According to HSE06, Se replacing Cl in matlockite-type calcium hydride chloride (1 out of 16) has a computed maximum bandgap in the neighbourhood of the Fermi energy of 3.140 eV, a computed energy gap between occupied and unoccupied states of 1.641 eV, a net magnetic moment of the simulation cell (spin only) of 1 μ_B and a largest atomic spin magnetic moment of 0.622 μ_B. At the AM05 level, a neutral Ge vacancy in tantalum digermanide (TaGe2) [#151] (27-atom host supercell) shows a density of states N(E) averaged over approximately EF ± 0.4 eV of 0.332 states/eV per atom. At the r²SCAN level, MoIr2Al8 [#71] shows a density of states N(E) averaged over approximately EF ± 0.4 eV of 0.234 states/eV per atom. At the r²SCAN level, a neutral C vacancy (site 2 of 5) in Ti3TaWC5 [R3m] (40-atom cell, from the pure elements) shows a defect formation enthalpy ΔHf of 1.0 eV. According to LDA, a neutral Pd antisite on the Te site in PdGeTe [#198] (relative to the pure elements, supercell of 24 atoms) (remark: doubtful: it includes the strain energy of another functional's geometry) has a defect formation enthalpy ΔHf of 1.9 eV. According to HSE06, a (110) film of Pt3Cu (~10 Å slab cut parallel to the {100} planes of the cubic parent structure) has a vacuum work function of 5.5 eV. According to LDA, InSbSe2(10-10) surface [#166] (t_film = 7.2 Å) has an electron affinity of 4.4 eV. At the GGA-PBEsol level, InGa4PAs4(010) surface [#44] (t_film = 8.1 Å) shows an electron affinity of 4.1 eV. At the r²SCAN+SOC level, Ta2Mo2CN(10-10) surface [#164] (t_film = 13.4 Å) shows a density of states N(E) averaged over approximately EF ± 0.2 eV of 0.653 states/eV per atom. According to HSE12s, Al replacing Si in A15 W3Si (1 out of 8) has a density of states N(E) averaged over approximately EF ± 0.4 eV of 0.358 states/eV per atom. According to GGA-PBEsol, Al replacing In in indium monobismuthide (InBi) [#129] (1 out of 16) has a substitution energy of 0.3 eV. According to r²SCAN, a sheet of BiInSb2Te6 (remark: doubtful) has a VBM depth below vacuum of 5.2 eV. According to LDA (VWN), Ca substituting for Y in YPb3 [Pm-3m] (25% Ca) has a density of states N(E) averaged over approximately EF ± 0.4 eV of 0.548 states/eV per atom. At the LDA level, Hf4AlC3 [#194] shows a density of states N(E) averaged over approximately EF ± 0.4 eV of 0.222 states/eV per atom. At the r²SCAN level, Zn replacing Ga (site 2 of 4) in ordered In0.2Ga0.8P [#160] (Zn doping level: 8.33%) shows a cell parameter a of 3.915 Å, a lattice constant c of 47.92 Å, an average nearest-neighbor distance at the 4-coordinate dopant site of 2.369 Å and a change in average atomic volume of -0.383 %. At the GGA-PBEsol level, RbCdIrCl6 [#149] shows a Hill shear modulus of 7.43 GPa, an isotropic Young's modulus in the Voigt–Reuss–Hill (VRH) scheme of 19.63 GPa, a single-crystal elastic constant C11 of 38.51 GPa, a single-crystal elastic constant C12 of 20.02 GPa and a single-crystal elastic constant C13 of 11.45 GPa. At the GGA-PBEsol level, MgZr6Sn [P-6m2] shows a density of states N(E) averaged over approximately EF ± 0.4 eV of 0.895 states/eV per atom. According to GGA-PBEsol, LiSnBr3(11-20) surface [#161] (t_film = 7.2 Å) has a VBM depth below vacuum of 6.2 eV. At the r²SCAN level, Mo replacing Sc (8-fold site) in Sc5Ge3 [#193] (1 out of 20) shows a substitution energy of 1.4 eV. According to GGA-PBEsol, a neutral H interstitial in BaBr2 [P31m] (27-atom cell) has a computed energy gap between occupied and unoccupied states of 1.087 eV. According to LDA, ordered Ga0.8Al0.2As(010) surface [#8] (t_film = 8.1 Å) has an electron affinity of 4.1 eV. According to HSE06, a neutral Hf vacancy in Hf2Mn3Ge [#166] (24-atom host supercell) has a density of states N(E) averaged over approximately EF ± 0.4 eV of 0.558 states/eV per atom, a spin polarization near EF of -35.60 %, a net magnetic moment of the simulation cell (spin only) of 32.75 μ_B and a largest atomic spin magnetic moment of 3.418 μ_B. At the r²SCAN+rVV10 level, Zr6C3O2 [#12] shows a density of states N(E) averaged over approximately EF ± 0.4 eV of 0.290 states/eV per atom. At the WC level, Rh2Cu5(110) surface [#15] (t_film = 8.3 Å) shows a vacuum work function of 4.9 eV. At the HISS level, clinopyroxene magnesium metagermanate [#15] shows a computed maximum bandgap in the neighbourhood of the Fermi energy of 5.748 eV and a computed energy gap between occupied and unoccupied states of 5.748 eV. Measurements on MgGeO3 (Pbca) find an optical gap of 5.68 eV (polycrystal, 295 K, diffuse reflectance). At the r²SCAN level, a neutral Se vacancy (site 2 of 5) in ordered Hg0.4Zn0.6Se [#8] (relative to the pure elements, supercell of 30 atoms) shows a defect formation enthalpy ΔHf of 1.4 eV. According to r²SCAN, Ti2NbSi6(001) surface [#21] (t_film = 19.7 Å) has a density of states N(E) averaged over approximately EF ± 0.2 eV of 0.415 states/eV per atom. According to r²SCAN+SOC, a neutral Hf vacancy (12-fold site) in Hf6GaBi2 [#189] (27-atom host supercell) has a density of states N(E) averaged over approximately EF ± 0.4 eV of 0.564 states/eV per atom. At the MS-B86bl level, A15 Nb3In shows a density of states N(E) averaged over approximately EF ± 0.4 eV of 1.293 states/eV per atom. According to PET-MAD-S 1.6 (machine-learned potential), V2W5C2N5 [P3m1] has a single-crystal elastic constant C44 of 150.2 GPa and an isotropic Poisson ratio (VRH) of 0.263. According to rev-vdW-DF2, a neutral Ti vacancy (site 3 of 5) in HfTi5V2N4 [#6] (36-atom host supercell) has a density of states N(E) averaged over approximately EF ± 0.4 eV of 0.633 states/eV per atom. At the LDA level, a sheet of Sb4STe5 [C2/m] (1 layer) (remark: doubtful: it includes the strain energy of another functional's geometry) shows an E_form of -0.1 eV atom⁻¹.